La6In2CO (space group P4/mmm, tetragonal) by PBE → E_form -0.90 eV atom⁻¹
MnFeSSe (space group Pmm2, orthorhombic), atomically thin sheet, 1 layer by vdW-DF-cx (remark: doubtful) → density of states within about 0.2 eV of the Fermi energy 0.989 states/eV per atom, spin polarization P close to the Fermi level -57.06 %, largest atomic spin magnetic moment 1.252 μ_B
TaPt3S2Se6 (space group Pm), neutral Pt vacancy (next to 2 S, 4 Se and 2 Ta), 36-atom cell, from the pure elements by optB88-vdW (remark: doubtful: it includes the strain energy of another functional's geometry) → ΔEf 1.36 eV
cuprite Cu2O, (111) facet, 7.5 Å film by HSE06 → CBM depth below vacuum 3.91 eV; vs expt.: Cu2O (cuprite, Pn-3m): electron affinity 3.2 eV
TaNbN2 (space group Imm2, orthorhombic) by PET-OMAD-S (machine-learned potential) → volume 10.7 A^3/atom
HfZr2S6 (space group P-3m1, trigonal), neutral S-site vacancy (VS) (next to 1 Hf, 3 S and 3 Zr), 36-atom cell, from the pure elements by PBEsol (remark: doubtful) → ΔEf -0.04 eV
V2WC3 (space group P-62c), (10-10) surface, 8.5 Å film by PBE → theoretical band gap Eg 0.00 eV
HfTi3N4 (space group C2/m, monoclinic) by PBEsol → density of states within about 0.4 eV of the Fermi energy 0.401 states/eV per atom
PtNi3 (space group C2/m, monoclinic), (100) facet, 8.5 Å film by r²SCAN (remark: doubtful: it includes the strain energy of another functional's geometry) → surface energy per unit area 1.89 J m-2
Pd2Pt2Cd8Mg3Zn (space group Fmm2) by PET-OMAD-S (machine-learned potential) → E_form -0.27 eV atom⁻¹
Li2Mg (space group I4/mmm, tetragonal) by vdW-DF-C09 → density of states within about 0.4 eV of the Fermi energy 0.477 states/eV per atom, intraband plasma frequency ωp (isotropic average) 6.997 eV, basal-plane Drude plasma energy ħω_p 7.163 eV, ħω_p,c 6.652 eV, ⟨ρλ⟩ (orientational average) 9.175 10⁻¹⁶ Ω m², resistivity–mean free path product in the basal plane 8.809 10⁻¹⁶ Ω m²
baddeleyite TiO2, (001) facet, 10.0 Å film by HSE06 → E_vac − E_VBM 8.65 eV; vs expt.: TiO2 (P42/mnm): ionisation energy 7.36 eV (single crystal, (001) face, photoelectron spectroscopy)